Calculated properties

SnGe (space group Imm2) (+3.6% uniaxial strain along [010]) was studied in GFN1-xTB (tight binding), where its average volume per atom equals 28.6 Å³/atom.

rock-salt RbCl (space group Fm-3m) was studied in HSE06, where its calculated minimum direct energy gap equals 6.391 eV. When it is measured, the band gap is 8.29 eV.

Ge<sub>2</sub>STe (space group R3m) ((10-10) biaxial strain, ε = +1.5%) was studied in PBEsol, where its average volume per atom equals 22.9 Å³/atom.

MoSSe (space group P6<sub>3</sub>mc) was studied in TPSS, where its calculated minimum direct energy gap equals 1.596 eV.

Cd<sub>3</sub>Zn<sub>2</sub>S<sub>3</sub>Se<sub>2</sub> (space group R3m) (-3% uniaxial deformation along [1-100]) was studied in PBEsol, where its harmonic average of the effective mass of holes over crystal directions equals 0.244 m0, its E<sub>strained</sub> − E<sub>unstrained</sub> equals 4.139 meV per atom and its uniaxial stress (+ tensile, − compressive) equals -1.691 GPa.

2H-WSSe (space group P63mc) (-1% biaxial strain in the (0001) plane) was studied in GW (G0W0@LDA), where its calculated bandgap equals 1.43 eV. Experiment gives WSSe (P3m1) an optical gap of 1.84 eV (film, 1 layer, photoluminescence band centre).

Within rVV10, MgZnSn<sub>2</sub>O<sub>6</sub> (space group R3) (keeping the CdZnSn<sub>2</sub>O<sub>6</sub> lattice) is found to have a calculated bandgap of 1.61 eV.

Within PBEsol, Sc2BiFeO6 (space group Cm) (-1% biaxial strain in the (001) plane) is found to have a unit cell dimension a of 8.325 Å, a b-axis length of 5.941 Å, a lattice parameter c of 6.787 Å, a density of 4.460 g/cc, an average nearest-neighbour interatomic distance of 1.930 Å and a min. Sc–1NN distance of 1.942 Å.

Within LAK, a two-dimensional crystal of CdSn<sub>3</sub>O<sub>4</sub> (remark: doubtful) is found to have an ionization energy of 5.41 eV.

GaAlN<sub>2</sub> (space group Pmc2<sub>1</sub>) was studied in HSE06, where its calculated bandgap equals 4.38 eV.

Within PBEsol, HfSiO<sub>4</sub> (space group P2<sub>1</sub>) ((001) biaxial strain, ε = -1%) (remark: doubtful) is found to have a harmonic average of the effective mass of holes over crystal directions of 3.144 m0.

Within PBEsol, MnFe<sub>2</sub> (space group C2/m) ((010) biaxial strain, ε = -1.6%) (remark: doubtful) is found to have an E<sub>strained</sub> − E<sub>unstrained</sub> of 5.866 meV per atom.

ScInN<sub>2</sub> (space group R-3m) was studied in PET-OMAD-S+D3(BJ) (machine-learned potential), where its ΔE<sub>f</sub> equals -1.06 eV per atom.

Cs<sub>2</sub>ZnS<sub>2</sub> (space group Ibam) ((001) biaxial strain, ε = +1.5%) was studied in HSE06@PBE, where its calculated bandgap equals 3.99 eV.

Within PBEsol, Zn<sub>7</sub>S<sub>4</sub>Se<sub>3</sub> (space group R3m) (R3m-ordered, unlike-pair fraction 14%) is found to have a calculated bandgap of 1.32 eV.

Within GFN1-xTB (tight binding), LiMo<sub>3</sub>S<sub>6</sub> (space group P-3m1) (at 4.5 GPa) is found to have a mean density of states in a window of roughly ±0.2 eV centred on E<sub>F</sub> of 0.610 states/eV per atom.